Calculated properties

formula	symmetry	system	functional	remark	result	experiment
GaSb	-	-	VASP (HSE06, coarse mesh)	-	B_rad 1.56 10⁻¹⁰ cm³/s; log₁₀ of the direct h-h-e Auger–Meitner coefficient C$_{p}$ -28.56 cm⁶/s; energy of the lowest X or L valley above the Γ valley 0.182 eV	-
CaAs2O6	P-31m	-	r2SCAN meta-GGA	-	average volume per atom 11.5 Å³/atom	-
Si:Ga ([Ga] = 10^19.8 cm⁻³) grown at 680 °C	-	-	VASP (PBEsol with hybrid band edges)	-	log10 of the p-type carrier density in 1/cm³ 19.80; supersaturation in energy terms 0.373 eV	-
Sc$_{2}$Hf$_{2}$HO	#115	(103)-oriented surface	DFT (PBE)	-	surface energy per unit area 1.29 J/m2	-
chalcopyrite BeSnAs2	I-42d	-	r²SCAN+rVV10	-	formation energy -0.26 eV atom⁻¹	-
SmPtP	#187	-	r2SCAN meta-GGA	-	average volume per atom 19.8 Å³/atom	-
threefold vacancy beside Ta and La in HfO2 at Δμ(O) = −2.5 eV	-	-	VASP (PBEsol, Makov-Payne)	Fermi level 2 eV below the conduction edge	formation energy E$_{f}$ 2.48 eV	-
NiZrS$_{2}$	#156	-	r2SCAN meta-GGA	-	weighted surface energy γ̄ (Wulff shape) 0.63 J/m2; area fraction of the dominant facet family in the Wulff shape 50 %; particle flatness (Wulff model) 1.3; elongation of the equilibrium crystal shape 1; sphericity (Wulff construction) 0.87; E$_{form}$ (5 nm NP) -1.285 eV atom⁻¹	-
3C-SiC:NV⁻ (2.1% C-13, 2.2% Si-29) with one back Sn at an applied strain of (0, 0, +1)%	-	-	our DFT code (PBE, 216 sites) and PyCCE	-	contact hyperfine parameter a for ¹³C on site C1 74.3 MHz; number of nuclear quantum memories per colour centre 0.462; effective transverse relaxation time T$_{2}$* 0.904 µs; T$_{2}$ 1.57 ms	-
Si2O(BO3)2	P-3	-	DD-r²SCANH	-	theoretical electronic band gap 10.45 eV	-
CuI	Pbam	-	r²SCAN+rVV10	-	average volume per atom 26.2 Å³/atom	CuI (F-43m): volume = 29.08 Å³/atom (diffraction)
Pt/Co/Ru(0001) surface (T = 150 °C)	-	-	RPBE	-	lowest second-layer exchange energy 0.44 eV	-